DFT results

KNpGeO5 (C2/c); r²SCAN; net spin moment 0.00 μ_B/atom
Nb4Fe5Zn (P4/mmm, No. 123); r²SCAN; net spin moment 0.00 μ_B/atom
LaCeH2Br4 (P-6m2); r²SCAN+rVV10; net spin moment 0.00 μ_B/atom
strontium cobaltite (R-3m, No. 166); r²SCAN+U; net spin moment 0.60 μ_B/atom; vs experiment: SrCoO3 (cubic perovskite, Pm-3m): saturation moment per atom = 0.5 μB
Tl2U2ZrSe6 (C2/m, No. 12); r²SCAN+rVV10; net spin moment 0.55 μ_B/atom
CeAcB12 (P4/mmm); r²SCAN; net spin moment 0.00 μ_B/atom
Sc8FeGa2 (C2/m, No. 12); r²SCAN; net spin moment 0.27 μ_B/atom
YIrO5 (C2/c, No. 15); r²SCAN; net spin moment 0.00 μ_B/atom